Computed values

ZrGe4SiN8 (#160) | HSE06 hybrid DFT | theoretical smallest direct gap: 2.719 eV
Ag3TaTi4 (#123) | DFT (PBEsol) | theoretical band gap: 0.0 eV
Tl2CdZnF6 (P4/mmm), -1.2% biaxial strain in the (001) plane | HSE06 hybrid DFT | theoretical smallest direct gap: 5.273 eV | energy relative to the unstrained cell: 2.134 meV/atom | mean in-plane stress, positive in tension: -1.544 GPa
Cu3Ru (#65) | vdW-DF2 (remark: doubtful) | mean Fermi velocity: 5.152 10⁵ m/s
GaInCu2O4 (#12) | r2SCAN+rVV10 | formation energy: -1.4 eV per atom
AuTa (#129) | DFT (PBEsol) (remark: without LO-TO splitting) | highest zone-center phonon: 183 cm⁻¹
PtCa4 (#221) | r2SCAN meta-GGA | volume: 36 Å³ per atom
Sb4Te4SeS (#10) | r2SCAN+D3(BJ) (remark: doubtful: the gap is so narrow that the bands may be inverted) | electron effective mass: 0.09 electron masses
PtNaPS4 (#140), at 1 GPa | HSE06 hybrid DFT | theoretical smallest direct gap: 2.841 eV
Ag2MgSiTe4 (#82) | PET-OMat-S (machine-learned potential) | bulk modulus: 39 GPa
Al3AgTi2 (#156) | EAM (force field) | shear modulus (Hill average): 23.51 GPa | Young's modulus (Hill average): 64.35 GPa | elastic constant C11: 123.5 GPa | elastic constant C12: 68.02 GPa | elastic constant C13: 56.51 GPa | elastic constant C33: 124.1 GPa
InAuBa (#187) | DFT-LDA (remark: without LO-TO splitting) | highest zone-center phonon: 146 cm⁻¹
rhombohedral lanthanum iron oxide (#167), -1.2% biaxial strain in the (0001) plane | vdW-DF-C09 | density of states within about 0.2 eV of the Fermi level: 0.647 states/eV per atom | spin polarisation near the Fermi level: -53.36 % | largest spin moment on one atom: 2.898 μB; vs experimental value: unstrained LaFeO3 (Pnma): ordered moment 3.77 μB (powder, for Fe, time-of-flight neutron diffraction)
GaAuNi2 (#123) | DFT-LDA (remark: doubtful: the average over energy may be far from the value at the Fermi level itself, and can even change the other way) | density of states within about 0.2 eV of the Fermi level: 0.439 states/eV per atom
Sc2Se3 (Fddd) | DFT (PBEsol) | density: 4.678 g/cm³ | mean distance to the nearest neighbour: 2.672 Å | lattice constant a: 7.609 Å | lattice constant b: 10.72 Å | lattice constant c: 22.75 Å | mean distance from Se to its 4 nearest neighbours: 2.678 Å; vs experimental value: density 4.55 g/cm³ (Sc2S3 type, orthorhombic, 298 K), a = 7.668, b = 10.846 Å (diffraction cell quoted from ICSD 651804, on the paper's own axes)
Rh4TiHf3As4 (#215) | HSE06 hybrid DFT | theoretical smallest direct gap: 1.377 eV